DFT results

According to PBE, wurtzite AlN (P63mc) (+0.75% biaxial strain in the (0001) plane) has a V/N of 10.7 Å3/atom. In experiments on unstrained AlN (P63mc), the volume is 10.43 Å³/atom (diffraction).

According to PBE, Fe₂MnSi (R3̄m) (biaxial ε∥ = -2%, (112̄0) plane) (remark: doubtful) has a V/N of 10.6 Å3/atom. In the lab, unstrained Fe2MnSi (Fm-3m) shows a volume of 10.92 Å³/atom (diffraction).

According to PBE, BaBiFeSe₆Sr (F4̄3m) (at 1 GPa) has a V/N of 28.0 Å3/atom.

According to PET-OMat-S (machine-learned potential), Heusler Ni₂SnV (remark: not the ground state) has a V/N of 13.8 Å3/atom. As measured, Ni2SnV (Fm-3m) has a volume of 13.74 Å³/atom (diffraction).

According to PBEsol, W2MoS9 (Cmmm) (at 0.5 GPa) has a V/N of 27.1 Å3/atom.

At the MACE-MPA-0 (machine-learned potential) level, BeHg₂Te₃ (P3m1) shows a V/N of 32.0 Å3/atom.

At the PBEsol level, CN₂Ta₂V (P3m1) shows a V/N of 10.2 Å3/atom.

At the PBE level, Pt₂SiTa (Pmc2₁) shows a V/N of 15.9 Å3/atom.

At the PBE level, PtNi2GeSi2 (Pmm2) shows a V/N of 13.5 Å3/atom.

At the MACE-MPA-0 (machine-learned potential) level, Ge₂NiPd₃Si₂ (Pm) (biaxial ε∥ = -1%, (001) plane) shows a V/N of 14.7 Å3/atom.

At the r2SCAN level, B1 MgO shows a V/N of 9.2 Å3/atom. Measurements on MgO (Fm-3m) find a volume of 9.33 Å³/atom (298 K, diffraction).

At the LDA level, GeSiC2 (P-6m2) (+0.75% biaxial strain in the (0001) plane) shows a V/N of 14.6 Å3/atom.

At the PET-OMat-S (machine-learned potential) level, zhangpeishanite (BaClF) (biaxial ε∥ = +1.6%, (001) plane) shows a V/N of 24.7 Å3/atom. When unstrained BaClF (P4/nmm) is measured, the volume is 23.56 Å³/atom (diffraction).

At the PBE level, Ge₂Ir₅PdSi (Amm2) shows a V/N of 15.0 Å3/atom.

At the BLYP level, Au₂CuSn₃ (C2/m) (biaxial ε∥ = -1.2%, (100) plane) shows a V/N of 24.2 Å3/atom.

According to PET-MAD-S 1.6 (machine-learned potential), HgSeSnTe (P4/mmm) has a V/N of 27.9 Å3/atom.

At the PET-OMAD-S (machine-learned potential) level, Be2Zn3S3Se2 (R3m) (-0.75% biaxial strain in the (0001) plane) shows a V/N of 18.2 Å3/atom.

According to PET-OMAD-S (machine-learned potential), GeO₄Zr (I4̄m2) has a V/N of 12.4 Å3/atom. As measured, GeO4Zr (I41/a) has a volume of 10.41 Å³/atom (diffraction).

According to PBE, N₄TaTiW₂ (P3m1) (at 3 GPa) has a V/N of 12.2 Å3/atom.

According to Tersoff (force field), wurtzite AsGa (+3.6% strain applied along the [112̄0] axis) has a V/N of 22.9 Å3/atom. Experimentally, unstrained AsGa (F-43m) has a volume of 22.59 Å³/atom (diffraction).

According to PBE+D3(BJ), NbSnS3Se (P3m1) has a V/N of 21.1 Å3/atom.

At the EAM (force field) level, face-centered cubic Ag (at 2 GPa) shows a V/N of 16.8 Å3/atom. When Ag (Fm-3m) at ambient pressure is measured, the volume is 17.06 Å³/atom (diffraction).

According to PET-OMat-S (machine-learned potential), Co₂Fe₃ (C2/m) has a V/N of 11.5 Å3/atom.

According to r2SCAN, Ge3C (P63mc) has a V/N of 17.2 Å3/atom.